First-principles data

HSE06@PBE predicts that Mg3ZnS4 (P-6m2) has a computed minimum direct band gap of 2.666 eV. HSE06 predicts that β-CuI (P63mc, No. 186) has a computed minimum direct band gap of 2.096 eV. Measurements on CuI (F-43m) find a band gap of 3.0 eV (approximate). HSE06 predicts that cubic O3PbTi (starting from the Pm-3m structure) has a computed minimum direct band gap of 2.665 eV. PBE gives monoclinic AlGaIn2O6 (Cm, No. 8) ((100) in-plane biaxial strain of -0.5%) a computed minimum direct band gap of 1.774 eV. HSE06@PBE gives rhombohedral Ge3N8Si3 (R3, No. 146) a computed minimum direct band gap of 4.914 eV. GW (G0W0 from PBE) gives zincblende ClCu a computed minimum direct band gap of 1.692 eV. As measured, it has a band gap of 3.4 eV (zincblende). LDA predicts that orthorhombic Al2As2InSb (Imm2, No. 44) ([001] axis strained uniaxially by -3%) has a computed minimum direct band gap of 0.408 eV. HSE06 predicts that hexagonal O2Si (P6222, No. 180) has a computed minimum direct band gap of 7.522 eV. As measured, O2Si (P42/mnm) has an optical gap of 8.75 eV (single crystal, 290 K, optical absorption threshold). HSE06@PBE gives tetragonal GeO4Si (I41md, No. 109) ((001) in-plane biaxial strain of +1%) a computed minimum direct band gap of 4.872 eV. r2SCAN gives CdAlS2Cl (P2/m) a computed minimum direct band gap of 2.062 eV. LDA predicts that cubic FHfN (F-43m, No. 216) ([111] axis strained uniaxially by -1.2%) has a computed minimum direct band gap of 4.162 eV. HSE06 gives orthorhombic AsGaInP (Pmm2, No. 25) a computed minimum direct band gap of 0.890 eV.